First-principles data

orthorhombic ZnGaAlO₄ (space group #74)
functional: hybrid DFT (HSE06)
electronic dielectric constant: 3.39
refractive index: 1.84
birefringence: 0.031
sub-bandgap reflectance: 0.088
electronic contribution to the polarizability: 7.31 Å³ per formula unit

NASICON-type Li₃In₂(PO₄)₃ (space group #148)
functional: DFT (r2SCAN)
electronic dielectric constant: 2.64
lattice contribution to the permittivity ε_latt: 4.15
refractive index: 1.63
birefringence: 0.010
sub-bandgap reflectance: 0.057
electronic contribution to the polarizability: 20.7 Å³ per formula unit

tetragonal BaLaScO₄ (space group #107)
functional: hybrid DFT (HSE06)
electronic dielectric constant: 4.18
refractive index: 2.04
birefringence: 0.051
sub-bandgap reflectance: 0.118
electronic contribution to the polarizability: 13.2 Å³ per formula unit

triclinic Na₂HPO₄·H₂O (space group #2)
functional: hybrid DFT (HSE06)
electronic dielectric constant: 2.22
refractive index: 1.49
birefringence: 0.043
sub-bandgap reflectance: 0.039
electronic contribution to the polarizability: 7.58 Å³ per formula unit

2H-WS₂
functional: hybrid DFT (HSE06)
electronic dielectric constant: 10.2
refractive index: 3.20
birefringence: 1.305
sub-bandgap reflectance: 0.274
electronic contribution to the polarizability: 9.80 Å³ per formula unit
experiment: refractive index 2.44 (layered, uniaxial, at 1550 nm, along c, spectroscopic ellipsometry), size of the birefringence 1.31 (roughly, optically negative, for light of 1,550 nm, by spectroscopic ellipsometry, on exfoliated multilayer flakes); WS2 (3R, R3m): electronic permittivity 6.8 (along c, from reflectance at 0.83 um, at liquid-nitrogen temperature)

Na4GeO4 (space group P-1)
functional: hybrid DFT (HSE06)
electronic dielectric constant: 2.46
refractive index: 1.57
birefringence: 0.010
sub-bandgap reflectance: 0.049
electronic contribution to the polarizability: 9.46 Å³ per formula unit

triclinic Mg₂InWO₆ (space group #1)
functional: hybrid DFT (HSE06)
electronic dielectric constant: 4.26
refractive index: 2.06
birefringence: 0.048
sub-bandgap reflectance: 0.120
electronic contribution to the polarizability: 13.9 Å³ per formula unit

rhombohedral ZnC₂S₂O₆F₆ (space group #148)
functional: hybrid DFT (HSE06)
electronic dielectric constant: 2.21
refractive index: 1.49
birefringence: 0.024
sub-bandgap reflectance: 0.038
electronic contribution to the polarizability: 14.4 Å³ per formula unit

Bi3FeO6 (space group Cmc21)
functional: r2SCAN+U and HSE06
remark: has imaginary modes
electronic dielectric constant: 5.64
refractive index: 2.37
birefringence: 0.091
sub-bandgap reflectance: 0.166
electronic contribution to the polarizability: 22.4 Å³ per formula unit
maximum polar LO phonon wavenumber: 675 cm-1

ScTi2O5 (space group Cc)
functional: r2SCAN+U and HSE06
electronic dielectric constant: 5.29
lattice contribution to the permittivity ε_latt: 17.0
refractive index: 2.30
birefringence: 0.135
sub-bandgap reflectance: 0.155
electronic contribution to the polarizability: 12.7 Å³ per formula unit

monoclinic Ca₂WO₅ (space group #5)
functional: DFT (r2SCAN)
electronic dielectric constant: 3.42
lattice contribution to the permittivity ε_latt: 5.90
refractive index: 1.85
birefringence: 0.092
sub-bandgap reflectance: 0.089
electronic contribution to the polarizability: 12.8 Å³ per formula unit

monoclinic Mg₂CdSe₃ (space group #9)
functional: hybrid DFT (HSE06)
electronic dielectric constant: 4.74
refractive index: 2.18
birefringence: 0.006
sub-bandgap reflectance: 0.137
electronic contribution to the polarizability: 21.3 Å³ per formula unit